Relaxed structures from a DFT study of InGaZnO4 (R3m) with Sb on 11.1% of the In sites (1.4×10²¹ cm⁻³); crystal with Ga and Zn in separate layers, periodic array of neutral dopants, at the undoped r2SCAN lattice

They can include metastable forms, forms that only their symmetry keeps from distorting, and reference structures, such as a clean host or a free molecule. Many lattices were held, and may come from another functional.

A doped cell (9 Ga, 8 In, 36 O, 1 Sb and 9 Zn atoms), relaxed in r2SCAN on the undoped crystal's lattice:
63
Lattice="-4.966 8.6013 0 9.932 0 0 4.966 -0.9557 -8.5883" pbc="T T T"
Zn 8.295 -0.944 -8.573
Zn 14.879 -0.944 -8.573
Zn 11.587 4.754 -8.571
O 1.655 6.691 -8.056
O 4.962 0.968 -8.029
O 8.281 0.968 -8.029
O 11.587 0.956 -8.041
O 3.327 3.815 -8.029
O 6.621 3.829 -8.041
O 9.916 3.815 -8.029
O 4.977 6.682 -8.031
O 8.265 6.682 -8.031
Ga 4.966 0.961 -6.066
Ga 8.276 0.961 -6.066
Ga 11.587 0.953 -6.073
O 3.302 1.909 -6.063
O 6.621 1.915 -6.097
O 9.941 1.909 -6.063
Ga 3.313 3.821 -6.068
Ga 6.621 3.822 -6.071
Ga 9.93 3.821 -6.068
O 1.655 4.778 -6.106
O 4.966 4.781 -6.064
O 8.277 4.781 -6.064
Ga 1.655 6.687 -6.078
Ga 4.969 6.688 -6.07
Ga 8.273 6.688 -6.07
O -0.002 7.642 -6.09
O 3.313 7.642 -6.09
O 6.621 7.648 -6.075
O 1.655 0.934 -4.091
O 4.973 0.957 -4.126
O 8.269 0.957 -4.126
O 0.011 3.829 -4.116
O 3.3 3.829 -4.116
O 6.621 3.814 -4.125
O -1.665 6.702 -4.099
O 1.655 6.681 -4.124
O 4.976 6.702 -4.099
In 3.327 1.931 -3.046
In 6.621 1.912 -3.042
In 9.916 1.931 -3.046
In 1.655 4.78 -3.029
In 4.959 4.756 -3.05
In 8.283 4.756 -3.05
In 0.025 7.651 -3.047
In 3.285 7.651 -3.047
Sb 6.621 7.65 -2.924
O 6.621 0.003 -1.985
O 1.655 2.865 -1.984
O 4.968 2.865 -1.986
O 8.274 2.865 -1.986
O -0.003 5.737 -1.989
O 3.314 5.737 -1.989
O 3.438 0.074 -1.945
O 9.805 0.074 -1.945
O 6.621 5.578 -1.942
Zn 6.621 0.001 -0.021
Zn 1.655 2.87 -0.01
Zn 4.968 2.866 -0.023
Zn 8.275 2.866 -0.023
Zn 0.001 5.734 -0.02
Zn 3.309 5.734 -0.02
